Calculated properties

| Crystal | Space group | System | Functional | Remark | Highest zone-center phonon frequency [cm-1] | measured |
|---|---|---|---|---|---|---|
| YPd2Ge2 | I4/mmm, #139 | +1% uniaxial strain along [100], other dimensions held | HSE06 | without LO-TO splitting | 262 | - |
| Cd3Mg3S2Se4 | P3m1 | - | PET-OMat-S (machine-learned potential) | without LO-TO splitting | 312 | - |
| Rb2AuCl | Cmcm, #63 | +2.4% uniaxial strain along [010] | HSE06 | without LO-TO splitting | 131 | - |
| WNi6Zn | P4/mmm, #123 | -1% biaxial strain in the (001) plane | r2SCAN | without LO-TO splitting | 287 | - |
| Na2MnSnI6 | R3, #146 | - | r2SCAN | without LO-TO splitting | 147 | - |
| LiRhF4 | Cmmm, #65 | +2.4% uniaxial strain along [010] | HSE06 | without LO-TO splitting | 580 | - |
| Ta2NbIr | Fm-3m, #225 | - | HSE06 | without LO-TO splitting | 246 | - |
| ZrNiCuSi2 | I-4m2 | - | r2SCAN | without LO-TO splitting | 507 | - |
| CaZn3SeTe3 | R3m, #160 | +0.8% biaxial strain in the (0001) plane | PBEsol | without LO-TO splitting | 227 | - |
| Sn2Ge2SSe3 | Pm | +1% biaxial strain in the (001) plane | rVV10 | without LO-TO splitting | 234 | - |
| MnNb | Pm-3m, #221 | - | PBEsol | without LO-TO splitting | 235 | - |
| Na2TlSbSe4 | I-42m | on the lattice of Na2TlPSe4 | PBEsol | without LO-TO splitting | 254 | - |
| RbZn2BO3Cl2 | R32, #155 | at 6 GPa | r2SCAN+D4 | without LO-TO splitting | 1291 | - |
| zircon-type YVO4 | - | at 1.5 GPa | PBEsol | without LO-TO splitting | 907 | YVO4 (I41/amd) at ambient pressure: highest zone-centre phonon = 892 cm⁻¹ (Raman scattering) |
| NbGe2 | I4/mmm | - | PBEsol | without LO-TO splitting | 221 | - |
| W2Mo4RuCu | Pmmm, #47 | - | PET-OMAD-S (machine-learned potential) | without LO-TO splitting | 266 | - |
| Mn | R-3m, #166 | at 5 GPa | r2SCAN | without LO-TO splitting | 298 | - |
| VAu4 | I4/mmm, #139 | +3% biaxial strain in the (001) plane, other dimensions held | MACE-MPA-0 (machine-learned potential) | without LO-TO splitting | 174 | - |
| HfZr2SiO8 | P-42m | on the lattice of HfZr2TiO8 | r2SCAN | without LO-TO splitting | 801 | - |
| Be2CdZn2S5 | R3m, #160 | +1% biaxial strain in the (11-20) plane | r2SCAN | without LO-TO splitting | 621 | - |
| cubic CsCaBr3 | - | +1% uniaxial strain along [001] | PBEsol | without LO-TO splitting | 209 | - |
| Hf2SnSiO8 | Cmm2, #35 | - | PET-OMat-S (machine-learned potential) | without LO-TO splitting | 787 | - |
| VCuNi | P-6m2, #187 | on the lattice of VPtNi | PET-OMat-S (machine-learned potential) | without LO-TO splitting | 229 | - |
| WCu5 | R32 | - | MACE-MPA-0 (machine-learned potential) | without LO-TO splitting | 223 | - |
| SrBi2Ga2O7 | R32, #155 | - | r2SCAN | without LO-TO splitting | 832 | - |
| beta-BeO | - | +2% uniaxial strain along [110], other dimensions held | HSE06 | without LO-TO splitting | 989 | unstrained BeO (bromellite, P63mc): highest zone-centre phonon = 1097 cm⁻¹ (Raman) |
| Ba3SrTa2O9 | P-3m1, #164 | - | PBEsol | without LO-TO splitting | 828 | - |
| Mg2PtPd | P4/mmm, #123 | - | HSE06 | without LO-TO splitting | 320 | - |
| CaSn2O5 | C2/c, #15 | - | r2SCAN+D3(BJ)-ATM | without LO-TO splitting | 794 | - |
| BaCaCu2Zn2 | P-3m1, #164 | on the lattice of BaCaAg2Zn2 | PBEsol | without LO-TO splitting | 196 | - |
| ordered Al0.25In0.75Se | Pm-3m, #221 | on the lattice of AlIn3Te4 | PET-OMat-S (machine-learned potential) | without LO-TO splitting | 104 | - |
| PbBr3 | C2/m, #12 | +2.25% shear strain between [100] and [010] | r2SCAN+rVV10 | without LO-TO splitting | 231 | - |